Computed values

Experimentally, TlFeS2 (C2/m) has a volume of 23.69 Å³/atom (diffraction). r2SCAN meta-GGA gives TlFeS2 (C2/m) (remark: not the ground state; doubtful) a mean atomic volume of 22.1 Å3/atom.

DFT (PBEsol) predicts that Mg2Be3S4Se (Imm2) has a computed lowest direct bandgap of 2.469 eV.

r2SCAN meta-GGA gives ZrAgAl2 (P4/mmm) a frequency of the lowest Γ-point optical mode (negative values denote imaginary frequencies) of 106.3 1/cm.

DFT (PBEsol) predicts that manganese monogermanide (P6/mmm) has a frequency of the lowest Γ-point optical mode (negative values denote imaginary frequencies) of 138.7 1/cm.

PET-OMAD-S (machine-learned potential) gives TiNb2Mo2N5 (P3m1) a GH of 174.2 GPa, a Young's modulus (Voigt–Reuss–Hill average) of 438.5 GPa, a c11 of 513.9 GPa, a c12 of 169.9 GPa, a c13 of 187.0 GPa and a c33 of 623.7 GPa.

MS-PBEl gives TiAu2Cu (P4mm) a near-Fermi-level density of states (DOS, window half-width ≈ 0.2 eV) of 0.601 states/eV per atom, a mean Fermi velocity ⟨vF⟩ of 3.403 10⁵ m/s, a degree of spin polarisation around EF of 29.56 % and a maximum atom-resolved spin moment of 0.681 Bohr magnetons.

GAM predicts that PtAuBi3 (P21/m) (remark: doubtful: it relaxed to a cell whose proportions differ from the given one's by over 8%) has a mean atomic volume of 29.5 Å3/atom.

optB86b-vdW predicts that Be2Cd3STe4 (Imm2) has a me* of 0.13 m_e.